First-principles data

Within r2SCAN+D3(BJ), Al4NAs3 (space group Pmm2) (on the lattice of Ga4NAs3) is found to have a density of states within about 0.2 eV of the Fermi level of 0.020 states/eV per atom.
Within SCAN, Cu1 Ni4 Rh3 (space group P4/mmm, #123) is found to have a net magnetic moment of 0.74 μB/atom.
Within LDA, Bi2 Ge1 Te4 (space group R-3m, #166) (uniaxial strain ∥ [0001]: -1.5%) is found to have a volume of 30.5 Å³/atom. Experimentally, unstrained Bi2 Ge1 Te4 (R-3m) has a volume of 29.61 Å³/atom (diffraction).
Within HSE06, Hf1 N1 Nb2 (space group P4/nmm, #129) (under biaxial strain of +1% in the (001) plane) is found to have a volume of 15.2 Å³/atom.
Within HSE06, Ta2O5 (space group Cmmm) (at 3 GPa) is found to have a calculated smallest direct gap of 4.324 eV. Measurements on Ta2O5 (Amm2) at ambient pressure find a band gap of 4.0 eV (powder, diffuse reflectance).
Within HSE06, Mg2Y2LuIn (space group P-3m1) is found to have a volume of 26.5 Å³/atom.
As1 Ge4 P3 (space group I4mm, #107) was studied in r²SCAN, where its volume equals 18.5 Å³/atom.
Fe1 Ga1 La6 O2 (space group Fm-3m, #225) was studied in LDA+U (remark: not the ground state; doubtful: the cell and its end members may not have kept one structure), where its energy of mixing from La3GaO and La3FeO in the Pm-3m structure equals 20.35 meV/atom.
Sc2 Zn1 Zr1 (space group P4/mmm, #123) was studied in HSE12s+SOC, where its calculated band gap equals 0.00 eV.
LaNbO4 (space group I41/a) was studied in LDA (remark: doubtful: it includes the strain energy of another functional's geometry), where its formation energy equals -3.51 eV/atom.
Within rVV10, Br1 F1 Sn1 (space group C2/m, #12) is found to have a lowest optical phonon at the zone centre (negative if imaginary) of 27.74 cm⁻¹.
M-fergusonite lutetium orthoniobate (uniaxial strain ∥ [100]: +0.8%) was studied in r²SCAN (remark: without LO-TO splitting), where its highest zone-center phonon frequency equals 808 cm-1.